DFT results

Calculations on Sr2TiPbO6 (strontium titanium lead oxide) [P4/mmm, tetragonal] with DFT-LDA yield a calculated energy band gap of 0.4 eV.

Calculations on Ag2MnFeF7 (silver manganese iron fluoride) [Imma, orthorhombic] with PBE+U yield a maximum local spin moment of 4.640 μB.

With r2SCAN meta-GGA, we obtain for the Ta-Ti-Nb-Cu compound TaTiNb2Cu4 [P4mm, tetragonal] (under 4 GPa pressure) a volume per atom of 15 Å³/atom.

With GGA-PBE, we obtain for ordered Sn0.5Ge0.25Si0.25 [P3m1, trigonal] an a-axis length of 4.322 Å, a c-axis length of 7.120 Å, a calculated density of 4.876 g/cm^3 and an avg. NN distance rNN of 2.645 Å.

With r2SCAN meta-GGA, we obtain for K2AgF3 [P-3m1] a calculated energy band gap of 2.6 eV.

With r2SCAN meta-GGA, we obtain for cubic Cu2Se a volume per atom of 16 Å³/atom. As measured, Cu2Se (F-43m) has a volume of 16.60 Å³/atom (diffraction).

With PET-MAD-S 1.6 (machine-learned potential), we obtain for YAlO3 (yttrium aluminum oxide) [R-3c, rhombohedral] ((0001)-plane biaxial strain: +2%) a volume per atom of 10 Å³/atom. In the lab, unstrained YAlO3 (P63/mmc) shows a volume of 12.34 Å³/atom (diffraction).

Calculations on NbZr2CN2 [Pm, monoclinic] with GGA-PBEsol yield a DOS near EF (about ±0.2 eV) of 0.535 states/eV per atom.

Calculations on SnCSi6 [R3m, rhombohedral] with DFT-LDA (remark: doubtful) yield a DOS near EF (about ±0.2 eV) of 0.067 states/eV per atom.

With r²SCAN+D4, we obtain for In2PAs [I-42d] (+1% uniaxial strain along [001]) a strain-induced change in total energy of 0.468 meV atom⁻¹ and a σ (uniaxial, tension positive) of 0.566 GPa.

With GGA-PBE, we obtain for WK2Br3I3 [R3m, rhombohedral] a volume per atom of 38 Å³/atom.

With GGA-PBEsol, we obtain for L10 AlMn (in the MnGa lattice) a calculated energy band gap of 0.0 eV.

Calculations on BiSe2 (bismuth selenide) [C2/m, monoclinic] with PET-MAD-S 1.6 (machine-learned potential) (remark: doubtful: it includes the strain energy of another functional's geometry) yield a ΔEf of -0.3 eV per atom.

With DFT-LDA, we obtain for MoSi2-type Au2Al a volume per atom of 16 Å³/atom.

With GGA-PBEsol, we obtain for the Au-Ag-In compound Au2Ag3In3 [Pmm2, orthorhombic] (uniaxial [100] strain of -4.5%, laterally clamped) an avg. NN distance rNN of 2.865 Å, a minimum first-shell coordination distance d_min of In of 2.848 Å and a longest In–X distance (X = first-shell neighbor) of 3.090 Å.

Calculations on Ti3CoPd2Ge3 (titanium cobalt palladium germanide) [Amm2, orthorhombic] (+1% uniaxial deformation along [100]) with AM05 yield a DOS near EF (about ±0.2 eV) of 0.773 states/eV per atom.